{"formula": "Pt2Ge", "sg": "Fm-3m", "xc": "r2SCAN meta-GGA", "E_form [eV atom⁻¹]": -0.4}
{"formula": "TlAu(SeO4)2", "sg": "C2/m", "xc": "DD-r2SCANH with spin-orbit coupling", "DD-r2SCANH minimum direct gap minus fundamental gap [eV]": 0.11}
{"formula": "trigonal Li2ZrF6", "xc": "time-dependent LDA", "main EELS peak energy (TDDFT) [eV]": 24.3}
{"formula": "Li4Au2InSn", "sg": "I-42d", "xc": "r2SCAN meta-GGA", "intermediate-to-maximum principal plasma frequency ratio": 1}
{"formula": "Hg2AlPSe2", "sg": "Imm2", "xc": "r2SCAN with spin-orbit coupling", "α_R (CBM, r2SCAN) [eV Å]": 0.46, "proportion of conduction band edge spin polarization along one axis, r2SCAN meta-GGA [%]": 94, "overall single-axis fraction of the CBM spin texture (r2SCAN) [%]": 94, "valley splitting at the valence band maximum (r2SCAN) [meV]": 0.000}
{"formula": "NaLi3I4", "sg": "Pca2_1", "xc": "r2SCAN+rVV10", "maximum thickness-shear electromechanical coupling coefficient k² [%]": 26.6, "largest thin-film transverse piezoelectric coefficient e31,f [C/m²]": 0.46, "maximum piezoelectric energy-harvesting FOM (e31,f)²/(ε_0ε_r) [GPa]": 3.8}
{"formula": "RhIr3B", "sg": "P3m1", "xc": "r2SCAN meta-GGA", "root-mean-square Fermi speed ⟨v_F²⟩^(1/2) [10⁵ m/s]": 5.40}
{"formula": "Hg2GeSe4", "sg": "I-42m", "xc": "r2SCAN+rVV10, averaged at 300 K", "direction-averaged hole mass [m₀]": 0.70}
{"formula": "LiScMgSb2", "sg": "P3m1", "xc": "r2SCAN, of the electrons alone, at long wavelengths", "refr. index": 3.770, "double refraction": 0.203}
{"formula": "LiZnF3", "sg": "R3c", "xc": "r2SCAN meta-GGA", "Fröhlich α_e": 3.68, "electron Fröhlich polaron binding energy E_pol [meV]": 227.7, "mode-averaged longitudinal polar-optical phonon energy [meV]": 59, "high-frequency dielectric constant ε_∞ used in the polaron model": 2.27, "zero-frequency permittivity ε(0) used in polaron modelling": 8.4}
{"formula": "CaMgPH", "sg": "P3m1", "xc": "r2SCAN meta-GGA", "computed minimum direct energy gap [eV]": 2.69}
{"formula": "Ca2Ge", "sg": "Pnma", "xc": "r2SCAN meta-GGA", "high-frequency relative permittivity": 12.82, "frequency of the lowest Γ-point optical mode [1/cm]": 74, "top of the phonon spectrum at Γ with the LO–TO correction applied [1/cm]": 231}
{"formula": "MoBe3B2", "sg": "P6/mmm", "xc": "r2SCAN meta-GGA", "E_form [eV atom⁻¹]": 0.0}
{"formula": "BaCu2As2", "sg": "I4/mmm", "xc": "r2SCAN+rVV10", "intermediate-to-maximum principal plasma frequency ratio": 1}
{"formula": "ZrNbI4", "sg": "Cm", "case": "wavelength: 633, thickness: 10", "xc": "PBE+D3", "yellowness (b*)": 2, "CIE 1976 a,b chroma": 3, "flat-surface solar absorptance [%]": 68, "luminous transmittance in daylight (10 nm film) [%]": 48, "width of the hyperbolic energy window [eV]": 0.33, "variation of reflectance R with polarisation at 633 nm [points]": 17}
{"formula": "PbBi12O20 sillenite", "lab value": "volume = 16.52 Å³/atom (293 K, diffraction)", "xc": "r2SCAN meta-GGA", "mean atomic volume [Å^3/atom]": 17}